HSE03 gives rocksalt NpSb a magnetic moment of 1.9 μB/atom.

optB88-vdW gives TaNb2Mo3 (space group Amm2) a density of states within about 0.2 eV of the Fermi level of 0.646 states/eV per atom.

r²SCAN predicts that Se_{I} (2-fold site) in Cd3SbClI2 (space group Pm) (1 in 8) has a lattice constant a of 7.636 Å, a lattice constant b of 4.464 Å, a lattice constant c of 7.772 Å, a mean distance from the doped site to its 2 nearest neighbours of 2.490 Å and a change in volume per atom of -1.994 %.

rVV10 predicts that a nanosheet of ordered In0.5Ga0.5S0.5Te0.5 (space group R3m) (1 layer) has an electron effective mass of 0.16 m_e.

DD-RSH-CAM gives P_{O} in ZnSrO2 (space group P3121) (1 in 18) (remark: doubtful) a computed widest gap near the Fermi level of 2.811 eV. Measurements on ZnSrO2 (Pnma) find a band gap of 3.95 eV (nanostructure, optical absorption edge).

r²SCAN gives Ru_{Cu} in spinel GeCu2O4 (1 in 8) (remark: doubtful: the moment doesn't fit the electron count, so bands are partly filled on this k-mesh) a net spin moment of the cell of 2.377 μB and a largest spin moment on one atom of 1.928 μB.

BEEF-vdW gives GaAl2Zn2AuY3 (space group Amm2) a volume of 21 Å³/atom.

r²SCAN+SOC predicts that VZn3Ga3 (space group R-3m) has a density of states within about 0.4 eV of the Fermi level of 0.273 states/eV per atom.

HSE06 gives Al2Pd6Pt5Ni3 (space group C2) (remark: doubtful) a density of states within about 0.4 eV of the Fermi level of 0.355 states/eV per atom.

r²SCAN gives the (100) face of FeRu3Sc4 (space group I4/mmm) (11.2 Å film) (remark: doubtful) a spin polarisation near the Fermi level of -12.58 %.

r²SCAN-L gives Al3In3P5Sb (space group P3m1) a density of states within about 0.4 eV of the Fermi level of 0.070 states/eV per atom.

LDA gives the (010) surface of Y3RhNi (space group P21/m) (3.9 Å film) a density of states within about 0.2 eV of the Fermi level of 0.673 states/eV per atom.